Formula	Space group	Case	Method	Remark	Result	measured
Ba2Zn4AlGaCd2	Amm2	-	PET-MAD-S 1.6 (machine-learned potential)	-	bulk modulus 43 GPa	-
Sn2Si3Ge3	Pm	ε_[001] = +1%, uniaxial	r²SCAN	-	lattice constant a 6.755 Å; lattice constant b 4.070 Å; lattice constant c 7.152 Å; density 4.557 g/cm³; mean distance to the nearest neighbour 2.454 Å; shortest distance from Ge to its first shell of neighbours 2.395 Å	-
Ni2Cu2Al	I4/mmm	ε_biax = +2% in the (001) plane	HSE	doubtful: it relaxed to a cell whose proportions differ from the given one's by over 8%	calculated band gap 0.0 eV	-
Ti2N	Pmmn	-	HSE	-	volume 12 Å³ per atom	Ti2N (I41/amd): volume = 12.58 Å³/atom (diffraction)
ScGa3	Fm-3m	-	GGA-PBEsol	-	density of states within about 0.2 eV of the Fermi level 0.679 states/eV per atom; mean Fermi velocity 6.637 10⁵ m/s	-
Ba2ZnO2ClBr	I4mm	-	r2SCAN+D3(BJ)-ATM	-	lowest optical phonon at the zone centre (negative if imaginary) 68.89 cm⁻¹; mean electronic relative permittivity 3.842; long-wavelength refractive index (mean over directions) 1.960; birefringence (extraordinary less ordinary index) -0.028	-
Ru2AgCu3	Amm2	6 GPa	BEEF-vdW	-	density of states within about 0.2 eV of the Fermi level 1.210 states/eV per atom	-
WSe3	Pm-3m	+2.4% biaxial strain in the (001) plane, other dimensions held	PET-OMAD-S (machine-learned potential)	without LO-TO splitting	highest zone-center phonon 239 cm⁻¹	-
Li3SbSe2S2	Fmm2	-	r2SCAN+D3(BJ)	-	energy of mixing from Li3SbS4 and Li3SbSe4 in the I-42m structure 2.825 meV/atom	-
Bi2VSbO8	I-4	at 20 GPa	CHGNet 0.3.0 (machine-learned potential)	-	volume 12 Å³ per atom	-
BaCa2P2	P-3m1	ε_[11-20] = +1.5%, uniaxial	MS-PBEl	-	energy relative to the unstrained cell 1.168 meV/atom; uniaxial stress, positive in tension 0.809 GPa	-
HfNbAsP	P6_3mc	-	GGA-PBEsol	-	elastic constant C33 254.3 GPa; elastic constant C44 142.3 GPa; Poisson's ratio (Hill average) 0.266; longitudinal speed of sound in a polycrystal 5.553 km/s; transverse speed of sound in a polycrystal 3.138 km/s; elastic Debye temperature 400.4 K	-
Cd2MnTe3	P6_3mc	-	MACE-MPA-0 (machine-learned potential)	not the ground state	lowest optical phonon at the zone centre (negative if imaginary) 17.72 cm⁻¹	-
TaRuAs	F-43m	-	DFT-LDA	-	hole mass (harmonic mean over directions) 0.613 m_e; shear modulus (Hill average) 72.59 GPa; Young's modulus (Hill average) 196.2 GPa; elastic constant C11 295.5 GPa; elastic constant C12 181.9 GPa	-
AlB2N3	P-4m2	+1% biaxial strain in the (001) plane	HSE	-	calculated smallest direct gap 4.583 eV; energy relative to the unstrained cell 2.807 meV/atom; mean in-plane stress, positive in tension 6.447 GPa	-
Ta3Pt	Pm-3n	-	GGA-PBEsol	doubtful	electron-phonon coupling constant λ 2.078; electrons' mean free path at 300 K 0.793 nm	-
RbCdPBr3Cl3	P1	-	PET-OMAD-S (machine-learned potential)	-	volume 33 Å³ per atom	-
Sr2Si2AsP3	C2	-	HISS	-	hole mass (harmonic mean over directions) 0.382 m_e; shear modulus (Hill average) 26.98 GPa; Young's modulus (Hill average) 70.40 GPa; highest zone-centre vibration of the computed cell 512.8 cm⁻¹; energy of mixing from SrSiAs2 and SrSiP2 in the I-42d structure 1.849 meV/atom; Poisson's ratio (Hill average) 0.305	-
Li2TaNbO6	Amm2	-	PET-OMat-S (machine-learned potential)	-	shear modulus (Hill average) 22.76 GPa; Young's modulus (Hill average) 61.63 GPa; Poisson's ratio (Hill average) 0.354; longitudinal speed of sound in a polycrystal 4.769 km/s; transverse speed of sound in a polycrystal 2.268 km/s; elastic Debye temperature 312.2 K	-
TiNbO4	Cmmm	-	r²SCAN	-	density of states within about 0.4 eV of the Fermi level 0.526 states/eV per atom; highest zone-centre vibration of the computed cell 660.2 cm⁻¹	-
SrLa2ZrO6	R3	-	mBEEF	-	formation energy -3.6 eV per atom	-
Sr2IrPtCN	F222	-	MACE-MPA-0 (machine-learned potential)	doubtful: the cell and its end members may not have kept one structure	energy of mixing from Sr2IrPtN2 and Sr2IrPtC2 in the Pmmm structure -44.24 meV/atom	-
ScCuIn	F-43m	-	HSE12s	-	lowest optical phonon at the zone centre (negative if imaginary) 155.5 cm⁻¹	-
ScIn2N3	P-3m1	ε_biax = -0.5% in the (0001) plane	MS2	-	volume 12 Å³ per atom	-
SrMg2SbBi	P3m1	-	HSE	-	calculated band gap 1.4 eV	-
LaCu2Ga2	I4/mmm	-	PET-OMat-S (machine-learned potential)	-	lowest optical phonon at the zone centre (negative if imaginary) 32.48 cm⁻¹	-
ZrMnCoGe	F-43m	+3% equibiaxial strain in (001), other strain components zero	r²SCAN	-	energy relative to the unstrained cell 32.34 meV/atom; mean in-plane stress, positive in tension 11.90 GPa	-
BaCdCu2Zn	F222	-	GGA-PBEsol	-	density of states within about 0.4 eV of the Fermi level 0.512 states/eV per atom	-
SrHfP2O8	C2/m	-	r²SCAN	-	formation energy -3.1 eV per atom	-
Hf3S2SeTe3	R3	-	r2SCAN+D3(BJ)	-	lowest optical phonon at the zone centre (negative if imaginary) 62.85 cm⁻¹	-
Ti4InSiC2	P-6m2	-	r²SCAN	-	formation energy -0.9 eV per atom	-
TiTa2Mo	Fm-3m	-	BEEF-vdW	-	elastic constant C44 62.41 GPa; Poisson's ratio (Hill average) 0.357; longitudinal speed of sound in a polycrystal 4.665 km/s; transverse speed of sound in a polycrystal 2.198 km/s; elastic Debye temperature 285.2 K	-